Computed values

DFT-r2SCAN gives BaSO4 [Pnma] an average volume per atom of 14.5 Å³/atom. In the lab, it shows a volume of 14.44 Å³/atom (293 K, diffraction).

DFT-HSE06 gives triclinic MgO8Ti4 [P1] an electronic part of the relative permittivity (ε_el) of 5.28, an index of refraction (n) of 2.30, an optical anisotropy Δn of 0.242, an optical reflectivity at photon energies below E_g of 0.155 and an α_el of 22.0 Å³ per formula unit.

HSE06 + SOC gives holes in Bi(SO3)F [P21/m] a S at carrier concentration 1e+18 cm⁻³ and T = 600 K of 730 μV K⁻¹, a S at carrier concentration 1e+19 cm⁻³ and T = 600 K of 532 μV K⁻¹, a S at carrier concentration 1e+20 cm⁻³ and T = 600 K of 334 μV K⁻¹ and a S at carrier concentration 1e+21 cm⁻³ and T = 600 K of 144 μV K⁻¹.

DFT-HSE06 predicts that orthorhombic FO3V2 [Imma] has an electronic part of the relative permittivity (ε_el) of 5.56, an index of refraction (n) of 2.36, an optical anisotropy Δn of 0.172, an optical reflectivity at photon energies below E_g of 0.164 and an α_el of 9.08 Å³ per formula unit.

DFT-r2SCAN predicts that GdF3 [Pnma] has a √⟨u_a²⟩ of Gd at 298 K of 0.065 angstrom, a r.m.s. amplitude of vibration of gadolinium parallel to the b axis at 298 K of 0.062 angstrom, a root-mean-square displacement of gadolinium along the c axis at 298 K of 0.070 angstrom, a √⟨u_a²⟩ of F at 298 K of 0.091 angstrom, a r.m.s. amplitude of vibration of fluorine parallel to the b axis at 298 K of 0.093 angstrom and a root-mean-square displacement of fluorine along the c axis at 298 K of 0.096 angstrom.

HSE06 + SOC gives holes in MgCdGe2P4 [I-4] a S at carrier concentration 1e+18 cm⁻³ and T = 600 K of 609 μV K⁻¹, a S at carrier concentration 1e+19 cm⁻³ and T = 600 K of 414 μV K⁻¹, a S at carrier concentration 1e+20 cm⁻³ and T = 600 K of 239 μV K⁻¹ and a S at carrier concentration 1e+21 cm⁻³ and T = 600 K of 106 μV K⁻¹.

r2SCAN and r2SCAN+rVV10 predicts that tetragonal SnF4 (tin tetrafluoride) [I4/mmm] has a highest polar LO phonon frequency of 726 cm-1.

r2SCAN+rVV10 gives β-GaS [P63/mmc] a direction-averaged coefficient of linear thermal expansion (CLTE) at 300 K of 9.3 ppm/K, a linear thermal expansivity α averaged over the range 300–1000 K of 10.0 ppm/K, a full-QHA average linear expansion coefficient α at 300 K of 10.0 ppm/K, an average Gruneisen parameter at 300 K of 0.42, a (∂P/∂T)_V at 300 K of 0.72 MPa/K and a zero-point lattice expansion ΔV/V of 0.49 % of volume.

DFT-r2SCAN gives Zr2(AsO4)2(SO4) [Cc] a Kurtz–Perry effective second-harmonic generation coefficient d_KP of 0.22 pm/V, a maximum SHG coefficient d for parallel pump and harmonic polarizations of 0.54 pm/V and a Miller's rule coefficient Δ of 0.035 pm/V.

DFT-HSE06 predicts that holes in the valence band of hexagonal praseodymium(III) hydroxide has a S at carrier concentration 1e+18 cm⁻³ and T = 600 K of 645 μV K⁻¹, a S at carrier concentration 1e+19 cm⁻³ and T = 600 K of 448 μV K⁻¹, a S at carrier concentration 1e+20 cm⁻³ and T = 600 K of 257 μV K⁻¹ and a S at carrier concentration 1e+21 cm⁻³ and T = 600 K of 115 μV K⁻¹.

r2SCAN+rVV10 predicts that orthorhombic TiOF2 (titanium oxydifluoride) [C222_1] (T = 300 K) has a median mean free path Λ of thermal energy carriers of 19 nm, a median phonon group velocity (heat-carrying modes) of 2.8 km s⁻¹ and a thermal-conductivity-weighted median phonon lifetime of 5.5 ps.

DFT-r2SCAN gives triclinic F6InPd [P-1] a vibrational free energy at 50 K of 50 meV/atom, a vibrational free energy at 100 K of 47 meV/atom, a vibrational free energy at 200 K of 34 meV/atom, a vibrational free energy at 298 K of 12 meV/atom, a vibrational free energy at 600 K of -95 meV/atom and a vibrational free energy at 1000 K of -294 meV/atom.